Computed values

GaInAs2 in P3m1, No. 156, +1.6% (0001) biaxial strain by GGA-PBEsol (remark: without LO-TO splitting) → highest-frequency Γ mode without LO–TO splitting 243 cm⁻¹
chromium(III) oxychloride, 2D sheet by GGA-PBEsol (remark: without LO-TO splitting) → highest-frequency Γ mode without LO–TO splitting 605 cm⁻¹
Mg3S2Se in P3m1, No. 156 by GGA-PBEsol (remark: without LO-TO splitting) → highest-frequency Γ mode without LO–TO splitting 392 cm⁻¹
B2NAs in P-4m2, No. 115 by DFT-LDA (remark: without LO-TO splitting) → highest-frequency Γ mode without LO–TO splitting 850 cm⁻¹
cubic indium(III) phosphide in F-43m, No. 216, +1% (001) biaxial strain by Vashishta (force field) (remark: without LO-TO splitting) → highest-frequency Γ mode without LO–TO splitting 314 cm⁻¹; vs experiment: unstrained InP (zinc blende, F-43m): highest zone-centre phonon = 305 cm⁻¹ (single crystal, 300 K, Raman scattering)
lutetium niobate in P21, No. 4 by MACE-MPA-0 (machine-learned potential) (remark: without LO-TO splitting) → highest-frequency Γ mode without LO–TO splitting 733 cm⁻¹
SnPb2S2Se in I4mm, No. 107 by MACE-MPA-0 (machine-learned potential) (remark: without LO-TO splitting) → highest-frequency Γ mode without LO–TO splitting 192 cm⁻¹
MoSe2, sheet by GGA-PBEsol (remark: without LO-TO splitting) → highest-frequency Γ mode without LO–TO splitting 356 cm⁻¹
ZnPdTi2 in P4/mmm, No. 123, +1% (001) biaxial strain by GGA-PBEsol (remark: without LO-TO splitting) → highest-frequency Γ mode without LO–TO splitting 255 cm⁻¹
Al2LuScO6 in I-42m, No. 121 by GGA-PBEsol (remark: without LO-TO splitting) → highest-frequency Γ mode without LO–TO splitting 838 cm⁻¹
bismuth chromite in R32, No. 155, -3% axial strain along [0001] at fixed cross-section by GGA-PBEsol (remark: without LO-TO splitting) → highest-frequency Γ mode without LO–TO splitting 624 cm⁻¹
niningerite (magnesium sulphide) by GGA-PBE (remark: without LO-TO splitting) → highest-frequency Γ mode without LO–TO splitting 224 cm⁻¹; vs experiment: highest zone-centre phonon = 240 cm⁻¹ (infrared spectroscopy)